Task: estimate the PET-OMAD-S+D3(BJ) (machine-learned potential) result for C12H18Cd2Cl4N6Te2 (#2).
Answer: lowest optical phonon at the zone centre (negative if imaginary) -121.7 cm⁻¹

Q: What does PBEsol+DMFT give for RuPt4Zn (#123)?
A: The largest lasting moment of a d shell in the paramagnet is 0.243 μB, the largest instantaneous moment of a d shell is 1.591 μB and the mass enhancement of the quasiparticles is 1.104.

In the lab, Li5BiO5 (Cm) shows a volume of 10.52 Å³/atom (diffraction).
Task: estimate the LDA result for Li5BiO5 (C2/m).
Answer: volume 10.5 Å³/atom

Task: estimate the PBEsol result for Hf2PdN (Cmcm) (+1% uniaxial strain along [100]).
Answer: density of states within about 0.2 eV of the Fermi level 0.640 states/eV per atom, energy relative to the unstrained cell 1.045 meV/atom and uniaxial stress, positive in tension 2.147 GPa

Q: What does SevenNet-l3i5 (machine-learned potential) give for Ti3Cr2 (#139)?
A: The elastic constant C44 is 2.67 GPa and the Poisson's ratio (Hill average) is 0.457.

Task: estimate the WC result for UPt (#63).
Answer: density of states within about 0.2 eV of the Fermi level 2.202 states/eV per atom, mean Fermi velocity 1.318 10⁵ m/s and spin polarisation near the Fermi level 40.61 %

Q: What does r2SCAN0 give for BaSrAgBi (#216)?
A: The volume is 34.9 Å³/atom.

Task: estimate the PET-MAD-S 1.6 (machine-learned potential) result for PbCdS2 (#156) (at 1 GPa).
Answer: volume 29.2 Å³/atom